cubic W3Ni (Pm-3m)
functional: PBEsol
volume: 14.4 Å³/atom

W3Mo2 (Fmmm)
functional: PBE
volume: 16.0 Å³/atom

orthorhombic HfSnGeSiO8 (Imm2)
functional: PBEsol
volume: 10.5 Å³/atom

InLiO (P4/mmm)
functional: MACE-MPA-0 (machine-learned potential)
volume: 13.6 Å³/atom

triclinic Zn6STe5 (P1)
functional: MACE-MPA-0 (machine-learned potential)
volume: 28.1 Å³/atom

orthorhombic ScTaGa2As2 (F222)
functional: PET-MAD-S 1.6 (machine-learned potential)
volume: 17.1 Å³/atom

tarbuttite (HZn2PO5)
functional: LDA
volume: 10.3 Å³/atom
experiment: volume 10.82 Å³/atom (diffraction)

trigonal magnesium silicon arsenide (MgSiAs2) (P3m1)
functional: PBEsol
volume: 23.9 Å³/atom

tetragonal LuNi2Ge2 (I4/mmm)
functional: r²SCAN
volume: 15.4 Å³/atom

ScInGa2O6 (R3)
functional: PBE
volume: 11.3 Å³/atom

orthorhombic WCrGe2Si2 (Amm2)
functional: r²SCAN
volume: 13.5 Å³/atom

hexagonal zirconium mononitride (ZrN) (P63/mmc)
functional: r²SCAN
volume: 12.1 Å³/atom
experiment: ZrN (Fm-3m): volume 11.99 Å³/atom (diffraction)